formula; space group; lab value; method; atomic volume [A^3/atom]
Mg2Hg; Pnma; volume 21.05 Å³/atom (diffraction); DFT (r2SCAN); 21
Mg3TaIr4; P4/mmm; -; DFT (r2SCAN); 15